First-principles data

We ran PBE+U on orthorhombic Mn2O5Tl2 (Cmc21, No. 36) and found that its a-axis length is 3.234 angstrom, its lattice constant b is 10.95 angstrom and its lattice parameter c is 13.50 angstrom. When K2V2Sb2O7 (P-3m1) is calculated with PBE+U, the a-axis length is 6.001 angstrom and the lattice parameter c is 8.420 angstrom. When monoclinic Br3K4P3 (Cm, No. 8) is calculated with DFT (PBE) (remark: doubtful), the a-axis length is 11.63 angstrom. When HfNi2Si2 (I4/mmm) (+1% biaxial strain in the (001) plane) is calculated with DFT (PBEsol), the a-axis length is 3.748 angstrom, the lattice parameter c is 9.501 angstrom, the ρ_calc is 8.761 g/cm³, the ⟨dNN⟩ is 2.371 angstrom, the distance from nickel to the closest atom in its first coordination shell is 2.241 angstrom and the d_max from Ni to its first coordination shell is 2.241 angstrom. We ran DFT (PBE) on monoclinic Bi2Ni3Sn2 (Cm, No. 8) (-1% uniaxial strain parallel to [100]) and found that its a-axis length is 12.56 angstrom, its lattice constant b is 4.160 angstrom, its lattice parameter c is 5.484 angstrom, its ρ_calc is 9.935 g/cm³, its ⟨dNN⟩ is 2.643 angstrom and its distance from nickel to the closest atom in its first coordination shell is 2.550 angstrom. When trigonal InN3Sc2 (P-3m1, No. 164) ((0001) biaxial strain, ε = +3%) is calculated with DFT (LDA), the a-axis length is 3.287 angstrom, the lattice parameter c is 7.568 angstrom, the ρ_calc is 5.786 g/cm³, the ⟨dNN⟩ is 2.260 angstrom, the distance from nitrogen to the closest atom in its first coordination shell is 2.242 angstrom and the d_max from N to its first coordination shell is 2.320 angstrom. When monoclinic AgF11NiTi2 (C2/m, No. 12) is calculated with PBE+U, the a-axis length is 9.012 angstrom, the lattice constant b is 6.687 angstrom, the lattice parameter c is 7.452 angstrom and the β angle of the conventional unit cell is 115.5 degrees. When orthorhombic N5NbTi2Zr2 (Immm, No. 71) ((100) biaxial strain, ε = +1.5%) is calculated with DFT (r2SCAN), the a-axis length is 3.093 angstrom, the lattice constant b is 4.508 angstrom, the lattice parameter c is 15.86 angstrom, the ρ_calc is 6.623 g/cm³, the ⟨dNN⟩ is 2.190 angstrom and the distance from zirconium to the closest atom in its first coordination shell is 2.219 angstrom. We ran DFT (PBE) on orthorhombic CdO3Zn2 (Cmc21, No. 36) ((001) biaxial strain, ε = -1%) and found that its a-axis length is 3.346 angstrom, its lattice constant b is 17.65 angstrom, its lattice parameter c is 5.550 angstrom, its ρ_calc is 5.901 g/cm³, its ⟨dNN⟩ is 2.028 angstrom and its distance from oxygen to the closest atom in its first coordination shell is 1.979 angstrom. We ran DFT (PBEsol) on orthorhombic ordered Na0.5Li0.5C (Imm2, No. 44) (remark: doubtful) and found that its a-axis length is 3.980 angstrom. When β-silicon nitride is calculated with DFT (PBEsol), the a-axis length is 7.625 angstrom, the lattice parameter c is 2.910 angstrom, the ρ_calc is 3.179 g/cm³, the ⟨dNN⟩ is 1.736 angstrom, the distance from silicon to the closest atom in its first coordination shell is 1.733 angstrom and the d_max from Si to its first coordination shell is 1.741 angstrom. Experiment gives it a = 7.608, c = 2.91 Å (β) and a density of 3200 kg/m³ (β). We ran DFT (PBE) on LaZnSbO (P4/nmm) and found that its a-axis length is 4.247 angstrom, its lattice parameter c is 9.650 angstrom, its ρ_calc is 6.526 g/cm³ and its ⟨dNN⟩ is 2.579 angstrom. Measurements on it find a = 4.227, c = 9.538 Å (ZrCuSiAs type, tetragonal, 300 K, X-ray diffraction). We ran DFT (PBEsol) on Zn2TeSe (P-6m2) (at 3 GPa) and found that its a-axis length is 4.147 angstrom, its lattice parameter c is 20.69 angstrom, its ρ_calc is 5.452 g/cm³, its ⟨dNN⟩ is 2.445 angstrom and its average first-shell bond length around the Zn site is 2.507 angstrom. When Nd2NiP2 (Cmc21) is calculated with DFT (PBE), the a-axis length is 4.022 angstrom, the lattice constant b is 14.78 angstrom and the lattice parameter c is 7.206 angstrom. We ran DFT (r2SCAN) on Ruddlesden–Popper bilayer strontium ruthenate (I4/mmm, No. 139) and found that its a-axis length is 3.945 angstrom, its lattice parameter c is 20.34 angstrom, its ρ_calc is 6.054 g/cm³ and its ⟨dNN⟩ is 2.124 angstrom. As measured, it has a = 3.89, c = 20.732 Å (body-centred tetragonal, n=2 Ruddlesden-Popper, single crystal). We ran DFT (PBE) on Cs3TiF7 (P4/mbm) (+2.4% biaxial strain in the (001) plane) and found that its a-axis length is 8.872 angstrom, its lattice parameter c is 6.235 angstrom, its ρ_calc is 3.922 g/cm³, its ⟨dNN⟩ is 2.325 angstrom, its distance from titanium to the closest atom in its first coordination shell is 1.891 angstrom and its d_max from Ti to its first coordination shell is 1.896 angstrom. As measured, unstrained Cs3TiF7 (P4/mbm) has a = 8.473, c = 6.313 Å (diffraction).